[DFT (r2SCAN)] Mg4IrPtIn2 [P-6m2, No. 187]: volume = 19.4 Å³/atom
[DFT (PBEsol)] AgCuZn2 [I-4m2, No. 119]: volume = 13.8 Å³/atom
[HSEsol] Sc4As2PSe [P4/mmm]: volume = 19.3 Å³/atom
[DFT (PBEsol)] Nb3VCr2Co2 [I4mm]: volume = 13.5 Å³/atom
[rVV10] Bi2Te3 [R3m, No. 160]: volume = 36.6 Å³/atom [experiment: Bi2Te3 (R-3m): volume = 33.95 Å³/atom (diffraction)]
[Stillinger-Weber (force field)] Cd4HgSeTe4 [P1, No. 1]: volume = 32.6 Å³/atom
[DFT (PBEsol)] LuPtSn [P-62m, No. 189]: volume = 20.4 Å³/atom
[SevenNet-0 (machine-learned potential)] MgZn2Te3 [C2221]: volume = 31.1 Å³/atom
[DFT (LDA)] Ti3Cu3S8 [R-3m, No. 166]: volume = 16.6 Å³/atom
[MACE-MPA-0 (machine-learned potential)] V2Co2Au [P4/mbm, No. 127]: volume = 12.9 Å³/atom
[PET-MAD-S 1.6 (machine-learned potential)] CuAu5 [P2/m]: volume = 16.8 Å³/atom
[DFT (PBEsol)] CoRu3Ag6Cu6 [Pm, No. 6]: volume = 13.7 Å³/atom